Calculated properties

With HSE06, we obtain for CuInSiS4 (I-4) a calculated bandgap energy of 2.2 eV.
Calculations on ordered In0.5Al0.5P (No. 33) with HSE06 yield a calculated minimum vertical gap between the valence and conduction bands of 2.53 eV and a calculated E_g (with SOC) of 2.49 eV. Experiment gives In0.5Al0.5P (alloy, F-43m) a smallest direct gap of 2.61 eV (film, 6e+17 carriers per cm³, p-type cladding layer in laser structure, photoreflectance). Experiment gives In0.5Al0.5P (zincblende random alloy, F-43m) a smallest direct gap of 2.6 eV (film, low-temperature optical absorption).
With r²SCAN+rVV10, we obtain for the (140) surface plane of CdBe3Se4 (cadmium beryllium selenide) (No. 33) a surface formation energy of 0.6 J m-2.
Calculations on Ir11AgSn10Te2 (iridium silver tin telluride) (No. 164) with r2SCAN yield a density ρ of 12.67 g cm⁻³, a decomposition energy (negative if stable) of 59 meV/atom, an atomization energy per atom of 5.14 eV atom⁻¹ and a D(E_F) of 0.41 per eV per atom.
Calculations on Ru3IrSi4 (ruthenium iridium silicide) (No. 229) with r2SCAN yield a volume of 13 Å3/atom.
With r2SCAN, we obtain for the (01-12) surface plane of AuInS2 (gold indium sulfide) (No. 166) a semi-local DFT ionization potential (IP) of 6.04 eV and a CBM depth below vacuum (semi-local functional) of 4.77 eV.
With r²SCAN+rVV10, we obtain for In3Al3SiS8 (No. 16) a calculated bandgap energy of 0.7 eV.
Calculations on Li2CdZnGeO5 (No. 4) with SCAN yield a volume of 12 Å3/atom.
With r2SCAN, we obtain for Mn3Ga intermetallic (No. 139) a density ρ of 6.76 g cm⁻³, a decomposition energy (negative if stable) of 9 meV/atom, an atomization energy per atom of 3.29 eV atom⁻¹ and a D(E_F) of 0.64 per eV per atom. As measured, Mn3Ga (I4/mmm) has a density of 7184 kg/m³, or 7.184 g/cm³ (tetragonal, 300 K, from X-ray cell).
Calculations on BaMgO2 (barium magnesium oxide) (No. 152) with G₀W₀@r²SCAN yield a calculated G₀W₀ quasiparticle band gap of 5.50 eV.
Calculations on SrLa3Sb2 (strontium lanthanum antimonide) (No. 129) with r²SCAN+rVV10 (remark: the magnetic order is undecided) yield a magnetic moment of 0.3 μ_B/atom.
Calculations on Li2C2 (lithium carbide) (No. 64) with r2SCAN yield a decomposition energy (negative if stable) of 19 meV/atom.